HSE06 with spin-orbit coupling run on Cu2GaBTe4 (I-42m) finished: minimum direct gap minus fundamental gap from HSE06 with spin-orbit coupling = 0.05 eV, HSE06 band gap reduction due to spin-orbit coupling = 0.23 eV
r2SCAN run on V32N3 (103) surface (P2/m) finished: surface energy per unit area = 2.9 J/m²
r2SCAN run on In2WO6 (10-11) surface (P321), alternative termination (remark: may be polar) finished: surface energy per unit area = 1.5 J/m²
r2SCAN run on Bi2MgTe4 (001) surface (C2/m) finished: surface energy per unit area = 0.1 J/m²
r2SCAN+rVV10 run on MnPo2 (P-3m1) finished: total magnetic moment per atom = 1.1 μB/atom
r2SCAN run on Sc2Te2Se (R-3m) finished: total magnetic moment per atom = 0.0 μB/atom
r2SCAN run on CaCu2SiS4 (I-42m) finished: theoretical minimum direct band gap = 2.30 eV
r2SCAN run on Ga7MoSi8O28 (P1) finished: theoretical energy gap = 2.0 eV
PBEsol run on Mg24Pt16Zn9 (R3m) finished: formation enthalpy = -0.6 eV atom⁻¹
r2SCAN+rVV10 run on Ni2Pd4AgAu3 (Pmma) (remark: the magnetic order is undecided) finished: largest site-resolved magnetic moment = 0.90 μ_B, spontaneous magnetization = 0.00 T, absolute value of the spin polarization at E_F = 0.00 %, energy of the lowest non-ferromagnetic order relative to the ferromagnetic state = -2 meV per magnetic atom
r2SCAN run on ZnBeSe2 (P3m1) finished: rigidity modulus = 39 GPa, Young's modulus (Y) = 98 GPa
r2SCAN run on Fe10Pt17Al3 (P-1) finished: average volume per atom = 14 Å3/atom
r2SCAN run on RbScO2 (R-3m) finished: average volume per atom = 15 Å3/atom [experiment: RbScO2 (P63/mmc): volume 14.63 Å³/atom (diffraction)]
the study of doping limits (r2SCAN, against HSE06's band edges) run on CaCdO2 (P4/mmm) finished: p-type pinning level E_pin − E_VBM = 0.12 eV, n-type pinning energy below the CBM = -1.10 eV
r2SCAN run on LiGeTaWO8 (P-42_1m) finished: energy gain upon hole self-trapping = 0.33 eV, single-particle level of the hole polaron measured from the VBM = 1.42 eV
r2SCANh run on Lu14AgBi16InO48 (P1) finished: theoretical energy gap = 1.9 eV
r2SCAN run on Ti3Ru6AlSi2 (Immm) finished: mass per unit volume = 8.57 g cm⁻³, energy relative to the most stable decomposition products = 62 meV atom⁻¹, cohesive energy of the solid = 6.27 eV atom⁻¹, N(E_F) = 0.32 per eV per atom
HSE06 run on Ni2GeAs2TeO12 (P312) finished: formation enthalpy = -1.3 eV atom⁻¹
r2SCAN run on CaPbAlNbO6 (02-21) surface (R3) finished: surface energy per unit area = 1.0 J/m²
r2SCAN run on Mn3Al2B4 (Immm) finished: formation enthalpy = -0.3 eV atom⁻¹
HSE06 run on Hf2O3S (P4/nmm) finished: theoretical minimum direct band gap = 3.09 eV
r2SCAN run on barium thorium oxide (Pnma) finished: K_0 = 117 GPa
HSE06 run on RbPb2I4Br (C2/m) finished: theoretical minimum direct band gap = 2.75 eV, theoretical E_g^SOC = 2.17 eV
DD-r2SCANH with spin-orbit coupling run on Ta2W2O11 (R-3m) finished: theoretical energy gap = 5.2 eV
r2SCAN+rVV10 run on PtTe (R-3m) finished: rigidity modulus = 29 GPa, Young's modulus (Y) = 76 GPa
r2SCAN+rVV10 run on YIrO4 (P2_1/c) finished: total magnetic moment per atom = 0.0 μB/atom
r2SCAN+rVV10 run on Li2In2GeSe6 (Cc) finished: mass per unit volume = 4.62 g cm⁻³, energy relative to the most stable decomposition products = 4 meV atom⁻¹, cohesive energy of the solid = 3.43 eV atom⁻¹ [experiment: density 4.642 g/cm³ (monoclinic, X-ray density)]
r2SCANh run on In8Ga24P31N (P1) finished: theoretical energy gap = 1.9 eV
r2SCAN run on Sc2ZrMoN4 (P-1) finished: formation enthalpy = -1.7 eV atom⁻¹
r2SCAN run on MnFeOs2 (Cmcm) finished: rigidity modulus = 135 GPa, Young's modulus (Y) = 340 GPa
r2SCAN+rVV10 run on MgIn2 (I4/mmm), (110) surface finished: surface energy per unit area = 0.7 J/m²
r2SCAN+rVV10 run on zinc tin nitride (10-10) surface (P31m) finished: IP = 4.9 eV